Al2ScPd3 in P4/mmm / DFT-r2SCAN / electrical resistivity at 300 K 13.2 micro-ohm cm
HfTa3Si2 in Fmm2 / DFT-PBEsol / electrical resistivity at 300 K 31.9 micro-ohm cm
CaZn₂GaAl in #44, keeping the LaZn₂GaAl lattice / DFT-PBEsol / electrical resistivity at 300 K 11.7 micro-ohm cm
Au in #166 / DFT-PBEsol / electrical resistivity at 300 K 2.9 micro-ohm cm [lab value: Au (Fm-3m): resistivity = 2.21 μΩ cm (at 293 K)]